When Te (C2/m, No. 12) is calculated with LDA (remark: doubtful: it relaxed to a cell whose proportions differ from the given one's by over 8%), the volume is 31 Å³/atom. When Te (P3121) is measured, the volume is 34.00 Å³/atom (diffraction).
We ran PW91 on MnMg2In (Fm-3m, No. 225) and found that its volume is 20 Å³/atom.
When AuAg2In3 (Amm2, No. 38) is calculated with LDA, the volume is 19 Å³/atom.
We ran PBE+D3 on β-quartz SiO2 and found that its volume is 14 Å³/atom. Experimentally, it has a volume of 13.23 Å³/atom (diffraction).
When Ta2Mo2GeSi7 (Imm2, No. 44) is calculated with PBE, the volume is 14 Å³/atom.
When CsCl-type GaNi is calculated with PBE, the volume is 12 Å³/atom. Experiment gives it a volume of 12.09 Å³/atom (diffraction).
We ran PBE on GeSi3 (R3m) and found that its volume is 21 Å³/atom.
When LiCrOF3 (P21, No. 4) is calculated with PBE+U, the volume is 12 Å³/atom.
When In2CuO4 (I4/mmm, No. 139) is calculated with SevenNet-l3i5 (machine-learned potential), the volume is 12 Å³/atom. Experimentally, In2CuO4 (I4/mmm) has a volume of 13.51 Å³/atom (diffraction).
We ran PET-OMat-S (machine-learned potential) on Pd2TiNiGe2 (P-6m2, No. 187) and found that its volume is 15 Å³/atom.
We ran PBE+U on Ca2Mn2CuO5 (Cmmm, No. 65) and found that its volume is 13 Å³/atom.
When CdPTe3 (C2/m, No. 12) (uniaxially strained by -1.5% along [100]) is calculated with PET-OMAD-S+D3(BJ) (machine-learned potential), the volume is 27 Å³/atom.
When CuZn2O3 (P3m1, No. 156) (17% unlike-species pairs, P3m1 ordering) is calculated with SevenNet-0 (machine-learned potential), the volume is 12 Å³/atom.
We ran PBE on Y5Al2N7 (R-3m, No. 166) and found that its volume is 13 Å³/atom.
When Zr2V3Fe (R-3m) is calculated with MACE-MPA-0 (machine-learned potential), the volume is 16 Å³/atom.
We ran PET-OMat-S+D3(BJ) (machine-learned potential) on 2H-SnS2 (P-3m1, No. 164) (-3.6% equibiaxial strain in (0001)) and found that its volume is 22 Å³/atom.
When CaMn2SbBi (P3m1) (-1.6% uniaxial strain along [11-20]) is calculated with LDA, the volume is 23 Å³/atom.
When Na2O (Fm-3m, No. 225) is calculated with PBE, the volume is 15 Å³/atom. In experiments on it, the volume is 14.25 Å³/atom (diffraction).
We ran r²SCAN on SnWO5 (Pmm2) (at 12 GPa) and found that its volume is 13 Å³/atom.
When ZnTe (F-43m) is calculated with PBEsol, the volume is 28 Å³/atom. Measurements on it find a volume of 28.22 Å³/atom (diffraction).
When ordered Mg0.5Zn0.5O (I41/amd, No. 141) (uniaxially strained by +0.5% along [100]) is calculated with PET-OMAD-S (machine-learned potential), the volume is 10 Å³/atom.
We ran r²SCAN on GaAl2As3 (I-4m2, No. 119) and found that its volume is 23 Å³/atom.
We ran MACE-MPA-0+D3(BJ) (machine-learned potential) on ordered Hf0.75Ti0.25O2 (P-4m2, No. 115) and found that its volume is 11 Å³/atom.
When LiAg2Al (P4/mmm, No. 123) (+0.5% equibiaxial strain in (001)) is calculated with MACE-MPA-0 (machine-learned potential), the volume is 16 Å³/atom. In the lab, unstrained LiAg2Al (Fm-3m) shows a volume of 15.74 Å³/atom (diffraction).